CuSe3Br [Pmna] by MS2 -> average volume per atom 26.1 Å³ per atom; vs experimental value: volume 24.80 Å³/atom (diffraction)